Calculated properties

Compound & Symmetry & System & Functional & Remark & Result & observed \\
\hline
TiGeSi & C2/c & (001) surface, 4.3 Å film & LDA & - & density of electronic states g(E) within roughly 0.2 eV on either side of the Fermi level 0.801 states/eV per atom & - \\
BAs & - & thin film exposing the (110) face, t ≈ 14 Å, outermost As atoms replaced with P & PBEsol & doubtful: the gap is so narrow that the bands may be crossed or inverted & calculated smallest direct gap 1.254 eV & - \\
Hf2TaC3(100) surface & C2/m & thickness t = 6.8 Å & PBE & doubtful: the k-mesh, or the interpolation on it, may be too coarse & density of electronic states g(E) within roughly 0.2 eV on either side of the Fermi level 0.242 states/eV per atom & - \\
rock-salt SrO & Fm-3m & Sr_i (q = 0), in the strontium-rich limit, using a cell of 32 atoms & rSCAN & doubtful: it includes the strain energy of another functional's geometry & formation energy 7.15 eV & - \\
Y3InPN3 & P4/mmm & - & SevenNet-0 (machine-learned potential) & - & Hill shear modulus 65.66 GPa; Young's modulus (Voigt–Reuss–Hill average) 165.2 GPa; frequency of the highest optical mode at Γ in the computed cell 377.7 1/cm; Poisson's ratio (Voigt–Reuss–Hill average) 0.258; polycrystalline longitudinal elastic wave velocity vl 5.988 km/s; polycrystalline transverse sound velocity 3.422 km/s & - \\
4H-NbSe2 & P-6m2 & isolated sheet, 1-layer-thick film & PBE+D3(BJ) & - & workfunction 5.50 eV & NbSe2 (P63/mmc): work function 5.9 eV \\
hexagonal WSi2(0001) surface & - & thickness t = 8.8 Å & RPBE & - & calculated Eg 0.00 eV & WSi2 (hexagonal, P6222): band gap 0.4 eV (film, resistivity vs temperature) \\
InGaSe2 & P-3m1 & sheet, 2 layers & PBE0@PBE & - & EA 4.05 eV & - \\
ZrPtSe3Te & Cm & sheet, 2 layers & rev-vdW-DF2 & doubtful & workfunction 4.66 eV & - \\
GaP & - & thin film exposing the (10-10) face, t ≈ 10 Å, outermost P atoms replaced with As & PBE0@PBE & - & calculated smallest direct gap 2.556 eV & - \\
HfO2(100) surface & Pca2_1 & thickness t = 7.9 Å & SevenNet-l3i5 (machine-learned potential) & - & specific surface energy 1.09 J m-2 & - \\
ordered Nb0.5Ta0.5C(110) surface & P4/mmm & thickness t = 4.5 Å & PBEsol & doubtful: it includes the strain energy of another functional's geometry & specific surface energy 2.03 J m-2 & - \\
InGaSeTe & P3m1 & Sb substituting for Te (next to 3 Ga), 1 in 8 & PBE+D3(BJ) & - & length of lattice vector a 4.084 angstrom; lattice constant c 16.52 angstrom; average distance from the dopant site to its 3 nearest neighbors 2.612 angstrom; atomic volume change ΔΩ/Ω0 -0.444 % & - \\
monoclinic ZrO2 & - & - & rev-vdW-DF2 & - & calculated smallest direct gap 3.674 eV & smallest direct gap 5.3 eV (monoclinic, electron energy loss spectroscopy) \\
Hf3S5Te & Cm & isolated sheet, 1-layer-thick film & PBE+D3(BJ) & - & cleaving energy 0.37 J m-2 & - \\
NbWSe4 & P-6m2 & Bi_W, 1 out of 4 & r²SCAN+D3(BJ) & - & density of electronic states g(E) within roughly 0.4 eV on either side of the Fermi level 0.492 states/eV per atom & - \\